DFT results

wulfenite (PbMoO4); HSE06 hybrid DFT (remark: of the electrons alone, at long wavelengths); optical refractive index 2.12; double refraction 0.0717; vs measured: refractive index = 2.402 (wulfenite, tetragonal, at 671 nm), size of the birefringence = 0.12 (wulfenite, single crystal, at 589 nm)
Ti2SnC MAX phase; r2SCAN meta-GGA; crystal cohesive energy 5.86 eV per atom
inverse spinel MgFe2O4 in Imma, No. 74; vdW-DF2; atomic volume 11.0 Å³ per atom; vs measured: MgFe2O4 (P4122): volume = 9.98 Å³/atom (diffraction)
orthorhombic LaInO3; vdW-DF2; formation energy per atom -2.76 eV per atom
monoclinic CsBiGeS4 in P2_1/c, No. 14; r2SCAN-L; lattice parameter along the a axis 6.629 Å; lattice constant b 6.943 Å; lattice parameter c 19.217 Å; unit-cell angle β 111.86 °
cubic CaF2 in Fm-3m, No. 225; HSEsol (remark: without LO-TO splitting); highest phonon wavenumber at q = 0 (without LO–TO splitting) 329 1/cm; vs measured: highest zone-centre phonon = 323 cm⁻¹ (fluorite, single crystal, 300 K, Raman spectroscopy)
cubic CaZrO3; DFT (PBEsol); atomic volume 13.8 Å³ per atom; vs measured: volume = 12.99 Å³/atom (diffraction)
α-ThSi2-type LaSi2 in I41/amd; r2SCAN+rVV10; atomic volume 21.6 Å³ per atom
GdPt2 in Fd-3m; r2SCAN meta-GGA; atomic volume 18.9 Å³ per atom; vs measured: volume = 18.54 Å³/atom (diffraction)
tetragonal ScAg2 in I4/mmm, No. 139; revTPSS; atomic volume 18.1 Å³ per atom
trigonal CaZn2P2 in P-3m1, No. 164; r2SCANh; computed band gap 1.60 eV
1T-ZrS2 in P-3m1; RPBE (remark: it relaxed far from the starting structure; the highest polar mode's); Γ-point TO mode frequency 317 1/cm
rock-salt TiN in Fm-3m; SCAN; lattice parameter along the a axis 4.225 Å; vs measured: a = 4.241 Å (NaCl type, 298 K, 50.0 at.% N)
rhombohedral LuFe2O4 in R-3m, No. 166; PBE0; computed minimum direct energy gap 2.12 eV; vs measured: optical gap = 0.5 eV (roughly, the onset of charge transfer from Fe²⁺ to Fe³⁺, at an unstated temperature, from optical transmittance, on a single crystal)
chalcopyrite ZnSiP2; DFT-LDA; total (electronic + ionic) dielectric constant 12.4; vs measured: static permittivity = 11.52 (average over crystal directions)
KNb3O8 in Cmcm, on the r2SCAN structure; r2SCAN with independent particles and HSE06's gap, where absorption reaches 1 per μm (remark: by direct transitions alone, 0.29 eV above the indirect gap); computed optical bandgap 4.41 eV; vs measured: optical gap = 3.06 eV (solid-state synthesis, photocatalyst powder)